Computed values

Task: estimate the r2SCAN+rVV10 result for SiNH [R3m].
Answer: cell volume per atom 11.1 A^3/atom

Task: estimate the hybrid DFT (HSE06) result for Nb2O5 [I4/m].
Answer: computed minimum direct band gap 4.02 eV
In experiments on Nb2O5 (orthorhombic, Pbam), the band gap is 3.5 eV.

Task: estimate the DFT (r2SCAN) result for Li4Ba3Cu2Ge2SiS12 [C2].
Answer: magnetization M 0.00 μB/atom

Task: estimate the DFT (r2SCAN) result for Hf2Co21B6 [Fm-3m].
Answer: formation energy -0.22 eV per atom

Task: estimate the DFT (r2SCAN) result for Y17Zr20N40 [R-3m].
Answer: shear modulus of elasticity 106 GPa and Young's modulus E 264 GPa

Task: estimate the DFT (r2SCAN) result for a neutral missing Se atom in WMo2Se6 [Cmcm] (Se-rich).
Answer: formation energy 2.94 eV

Task: estimate the DFT (r2SCAN) result for KNa2PO4 [I-42m].
Answer: magnetization M 0.00 μB/atom

Task: estimate the r2SCAN+rVV10 result for InSb2Se3S3 [P-3m1].
Answer: cell volume per atom 25.8 A^3/atom

Task: estimate the rev-vdW-DF2 result for ScAl2Te4 [P6_3mc].
Answer: magnetization M 0.00 μB/atom

Q: What does DFT (r2SCAN) give for the H interstitial in LiAlSnSiN4 [Pc] (remark: may include the filling of a band)?
A: The binding energy of an extra hydrogen atom to the host lattice is -1.86 eV.

Q: What does DFT (r2SCAN) give for Zr3Tl2B4 [P-3m1]?
A: The cell volume per atom is 14.9 A^3/atom.

Q: What does r2SCAN+U give for Ni13FeO14 [P-1]?
A: The formation energy is -1.24 eV per atom.

Q: What does r2SCANh give for Pb8Ti15TcO39N [Cm] (remark: the magnetic order is undecided)?
A: The maximum atomic magnetic moment μ_max is 0.83 μ_B and the magnetic polarization J is 0.03 T.

Q: What does DFT (r2SCAN) give for Sr3V2O8 [R-3m]?
A: The cell volume per atom is 14.1 A^3/atom.
Measurements on it find a volume of 14.10 Å³/atom (diffraction).

Task: estimate the RPBE result for NbPS [Immm] (compare: mixture).
Answer: volume V from the Hammer–Hansen–Nørskov functional (RPBE) 16.68 A^3/atom and formation energy computed using the RPBE functional -0.753 eV per atom
In the lab, it shows a volume of 16.08 Å³/atom (diffraction).

Q: What does r2SCAN+rVV10 give for RaTiO3 [P6_3/mmc]?
A: The mass per unit volume is 7.84 g/cm^3, the energy relative to competing phases is -44 meV per atom and the energy of cohesion is 6.41 eV per atom.